PET-OMat-S (machine-learned potential) predicts that wurtzite GaP (P63mc) has a volume of 21 Å3/atom. Experiment gives GaP (F-43m) a volume of 20.24 Å³/atom (diffraction).

PBE+D3 predicts that a nanosheet of Sb2SeTe2 (2L, parallel, top-layer Te over bottom-layer Sb) (remark: doubtful) has an electron affinity of 4.9 eV.

PBE+D3(BJ) gives a sheet of SnS2 (two layers, parallel, S over a deeper S) an IP of 6.7 eV.

DFT-PBE predicts that InGaSb2 (P-4m2) (2 + 2 superlattice) (remark: doubtful) has an elastic Debye temperature θD of 195.9 K.

DFT-PBE predicts that PbSnSTe (No. 25) has a lattice constant a of 4.363 Å, a cell parameter along the b axis of 6.232 Å, a cell length c of 4.700 Å, a D_calc of 6.310 g cm⁻³, an average distance from each atom to its closest neighbor of 2.943 Å and a mean separation ⟨d⟩ between tellurium and its 6 closest neighbors of 3.188 Å.

PBE0 gives LaScTaNbO8 (No. 82) (1/1 superlattice) a calculated E_gap of 6.0 eV.

GW (G0W0 from PBE) gives ordered Sn0.5Ge0.5O2 (No. 65) (1/1 superlattice) a calculated E_gap of 2.7 eV.

r2SCAN+D3(BJ) predicts that a nanosheet of InSe (180°-twisted bilayer with Se in the hollow position) has an electron affinity of 4.5 eV.

MACE-MPA-0 (machine-learned potential) predicts that Pd2CoNiGe2Si2 (No. 6) (1/1 superlattice) has a volume of 14 Å3/atom.

PET-MAD-S 1.6 (machine-learned potential) gives TiGeO4 (No. 119) (1/1 superlattice) a volume of 11 Å3/atom.

DFT-PBEsol predicts that Li2SrTa2O7 (No. 139) has a harmonic mean of the directional hole effective masses of 1.504 m_e.

PBE+D3(BJ) predicts that HfZrSeSTe2 (No. 6) (1/1 superlattice) has a ΔEf of -1.2 eV atom⁻¹.